Simulation summary

According to GGA-PBE, CoPd2Ni (Cmmm) has a calculated density of 10.33 g/cm^3, a mean nearest-neighbor separation of 2.642 angstrom, a cell parameter a of 5.397 angstrom, a cell length b of 7.320 angstrom, a unit cell dimension c of 2.690 angstrom and an average distance from the Pd site to its 12 nearest neighbors of 2.659 angstrom.

According to GGA-PBE, tin carbide (SnC) (P3m1, trigonal) has a calculated density of 6.417 g/cm^3, a mean nearest-neighbor separation of 1.992 angstrom, a cell parameter a of 3.586 angstrom, a unit cell dimension c of 9.115 angstrom and an average Sn-site bond length (first coordination sphere) of 2.225 angstrom.

According to PBE+D3(BJ), Se (C2/m) has an atomic volume of 22.1 Å3/atom. When Se (P21/c) is measured, the volume is 30.13 Å³/atom (diffraction).

At the GGA-PBEsol level, TiWAs2 (Imm2, orthorhombic) (-1% biaxial strain in the (010) plane) shows a cell parameter a of 3.296 angstrom, a cell length b of 3.426 angstrom, a unit cell dimension c of 11.28 angstrom, a calculated density of 9.949 g/cm^3, a mean nearest-neighbor separation of 2.529 angstrom and a shortest bond length from As to its first coordination sphere of 2.520 angstrom.

At the DFT-LDA level, ScAlSiO (R-3m, rhombohedral) shows an atomic volume of 15.2 Å3/atom.

According to r²SCAN, Ge2SiC2 (R3m, rhombohedral) has a density of states within about 0.2 eV of the Fermi energy of 0.229 states/eV per atom.

According to r²SCAN, KAsF6 (R-3) has an average electron effective mass of 0.89 m_0.

At the GGA-PBEsol level, zinc-blende gallium bismuthide (+1% uniaxial strain along [110], other dimensions held) shows a density of states within about 0.2 eV of the Fermi energy of 0.101 states/eV per atom, a strain energy E_s of 0.595 meV per atom and a tension-positive uniaxial stress of 0.713 GPa.

According to GGA-PBEsol, ordered Cd0.5Zn0.5SnO3 (R3, rhombohedral) (+2.25% uniaxial strain along [0001], other dimensions held) has a mean nearest-neighbor separation of 2.070 angstrom, a shortest bond length from Zn to its first coordination sphere of 2.060 angstrom and a longest Zn bond length in the first coordination shell of 2.335 angstrom.

At the GGA-PBEsol level, orthorhombic nickel monosilicide (Pnma, orthorhombic) (+0.8% biaxial strain in the (001) plane) shows a strain energy E_s of 1.352 meV per atom and a mean biaxial stress (tension positive) of 2.376 GPa.

According to GGA-PBEsol, ordered SnS0.5Se0.5 (R-3m, rhombohedral) (on the lattice of Ge2SSe) has a mean nearest-neighbor separation of 2.703 angstrom and an average distance from the Sn site to its 6 nearest neighbors of 2.725 angstrom.

At the GGA-PBEsol level, Ca2MgF6 (Immm, orthorhombic) (remark: doubtful) shows a m_h* (harmonic average over directions) of 2.098 m_0.

At the GGA-PBE level, GeSi3 (P2/m) (+1% uniaxial strain along [100]) (remark: doubtful: the gap is so narrow that the bands may be inverted) shows a m_h* (harmonic average over directions) of 0.200 m_0.

At the r2SCAN+rVV10 level, ordered Hf1.5Ti0.5AlC (P-6m2, hexagonal) (remark: doubtful: it includes the strain energy of another functional's geometry) shows a ΔE_f of -0.80 eV/atom.

According to GGA-PBEsol, gallium phosphide (GaP) has a bulk modulus B_0 of 85 GPa. Experiment gives it a bulk modulus of 89 GPa (cubic).

At the GFN1-xTB (tight binding) level, boron nitride (BN) (P-6m2, hexagonal) (-1.6% biaxial strain in the (0001) plane) shows an atomic volume of 9.0 Å3/atom. In experiments on unstrained BN (F-43m), the volume is 5.91 Å³/atom (diffraction).